r2SCAN predicts that YGaF6 (Fm-3m, #225) has a density of 3.39 g/cm³ and a cohesive energy of 5.18 eV/atom. r²SCAN+U predicts that MgMnO3 (R3c) has a net magnetic moment of 0.60 μB per atom. r²SCAN+rVV10 predicts that MgBrF (Cm) has a density of 3.45 g/cm³ and a cohesive energy of 3.93 eV/atom. r2SCAN predicts that ZnCrSe2 (P3m1, #156) has a formation energy of -0.63 eV per atom. PBE gives TbRu2Ge2 (I4/mmm) (remark: 4f levels left out) a calculated band gap of 0.00 eV. r²SCAN+U gives LiMn2F6 (Cmmm, #65) a calculated band gap of 0.00 eV. PBE predicts that Heusler Co2ZrAl has a formation energy of -0.53 eV per atom. r2SCAN gives TaWOs3Ir3 (P63/mmc, #194) a calculated band gap of 0.00 eV. r2SCAN gives TaWB6 (P63/mmc, #194) a density of 9.42 g/cm³, a cohesive energy of 7.03 eV/atom and a states at Fermi level of 0.19 per eV per atom. HSE06 predicts that Ti2GeO6 (C2) has a calculated band gap of 5.06 eV. r2SCAN predicts that rock-salt LaS has a volume of 25.5 Å³ per atom. Experimentally, it has a volume of 25.08 Å³/atom (diffraction). an optimally tuned hybrid with spin-orbit coupling gives MgZnBe4N4 (R3m, #160) a calculated band gap of 3.94 eV. DD-RSH-CAM with spin-orbit coupling predicts that Rb3As7 (P-1, #2) has a calculated excess of the least direct gap over the band gap by DD-RSH-CAM of 0.00 eV. r²SCAN0 predicts that CsNaSiF6 (F-43m, #216) has a net magnetic moment of 0.00 μB per atom. HSE06 predicts that La2SbO2 (I4/mmm, #139) has a formation energy of -2.83 eV per atom. r2SCAN predicts that MnNiSi (Pnma) has a shear modulus of 89 GPa and a Young's modulus of 224 GPa.